With PET-OMat-S (machine-learned potential), we obtain for a Cu-for-Ni substitution (Cu_Ni) in tetragonal Al4NiZn [I422] (1 in 4) a substitution energy of 0.90 eV. Calculations on the (11-20) surface of hexagonal PW [P-6m2] (4.8 Å film) with PBEsol yield a ⟨dNN⟩ of 2.419 Å, a slab thickness between the outermost nuclei of 3.718 Å and a min. internuclear distance of 2.357 Å. With PBE+D2, we obtain for an atomically thin sheet of β-ClNZr (1 layer) a theoretical minimum vertical band gap of 2.149 eV. Experimentally, bulk ClNZr (R-3m) has a smallest direct gap of 3.4 eV (at an unstated temperature, by optical absorption). Calculations on the (001) surface of orthorhombic BiCdClS2 [Pnma] (6.3 Å film) with PBEsol yield a valence band maximum below the vacuum level of 5.45 eV. With PBEsol, we obtain for a neutral H vacancy defect (v_H) in orthorhombic HNaO [Pbcm] (24-atom cell) a total magnetic moment per cell of 1 μB and a maximum site-projected spin moment of 0.638 μB. Calculations on a neutral Na antisite on the Ta site (Na_Ta) in rhombohedral Na2NbO6Ta [R-3] (40-atom cell) with LDA yield a theoretical largest energy gap near the Fermi level of 1.990 eV and a theoretical HOMO-LUMO gap of 0.000 eV. Calculations on the (100) surface of tetragonal Si2Sn [I4/mmm] (8.3 Å film) with PBEsol (remark: doubtful) yield a N(E) within ~0.2 eV of EF of 0.535 states/eV per atom. With PET-OMat-S (machine-learned potential), we obtain for the (100) surface of Zn5S3Se2 [C2] (13.0 Å film) an E_surf of 0.72 J m-2. Calculations on a Sn-for-Al substitution (Sn_Al) (site 3 of 3) in monoclinic Al3B2GaN6 [Cm] (1 in 9) with LDA (remark: doubtful: it includes the strain energy of another functional's geometry) yield a substitution energy of 6.44 eV. Calculations on a sheet of SnPtS4 [C2/m] (2 layers) with LDA yield a valence band maximum below the vacuum level of 6.20 eV. With PBEsol, we obtain for Zn substituting for Al (site 2 of 3) in Al5P3Sb2 [I-4m2] (20% Zn) a theoretical largest energy gap near the Fermi level of 0.238 eV and a theoretical HOMO-LUMO gap of 0.000 eV. With PBE, we obtain for the (001) surface of rutile HfO2 [P42/mnm] (14.6 Å film) a conduction band minimum below the vacuum level of 2.02 eV. When HfO2 (phase not stated) is measured, the electron affinity is 2.7 eV. Calculations on monoclinic Ga3STe2 [C2/m] with PET-MAD-S 1.6+D3(BJ) (machine-learned potential) yield a volume per atom of 28.3 Å³ per atom. Calculations on orthorhombic NbSi6Ta2 [C222] with PET-MAD-S 1.6 (machine-learned potential) (remark: without LO-TO splitting) yield a top zone-centre optical mode of 391 1/cm. Calculations on an atomically thin sheet of monoclinic GaIn3SSe3 [Cm] (1 layer) with r2SCAN+D3(BJ) (remark: doubtful) yield a valence band maximum below the vacuum level of 6.23 eV. Calculations on beta-CdIn2Se4 [I-4] with PBEsol yield a volume per atom of 28.2 Å³ per atom.